Cs3K2AuAs2 (R-3m) by DFT-HSE06 -> V/N 37.1 Å3/atom
orthorhombic CuMoO₄ (copper molybdate) (Cmcm), [100] axis strained uniaxially by +0.8% by DFT-PBEsol -> V/N 12.7 Å3/atom; vs observed: unstrained CuMoO4 (P-1): volume 11.13 Å³/atom (diffraction)
orthorhombic MgSiB₄ (Cmmm) by DFT-r2SCAN -> V/N 8.9 Å3/atom
tetragonal Na₂UO₄ (sodium monouranate) (I4/mmm) by LDA+U+SOC -> V/N 15.1 Å3/atom; vs observed: Na2UO4 (Pccn): volume 14.49 Å³/atom (diffraction)
tetragonal Cd₂TiO₄ (P4₃22) by DFT-r2SCAN -> V/N 13.1 Å3/atom
monoclinic InGa₄P₄Sb (Cm) by DFT-PBEsol -> V/N 22.6 Å3/atom
MoRu (R-3m) by DFT-PBEsol -> V/N 14.4 Å3/atom
trigonal ThCu₂As₂ (P3̄m1) by TM -> V/N 19.2 Å3/atom
HfTa (Pm-3m), -0.75% biaxial strain in the (001) plane by DFT-PBEsol -> V/N 19.3 Å3/atom
monoclinic Ti₄MoWSe₂Te₁₀ (Cm), [010] axis strained uniaxially by -3% by rVV10 -> V/N 26.5 Å3/atom
orthorhombic RhAlCu₂ (Pmm2), -1% biaxial strain parallel to (001) by DFT-PBEsol -> V/N 12.6 Å3/atom
ZnIrBr6 (R-3) by DFT-PBEsol -> V/N 24.2 Å3/atom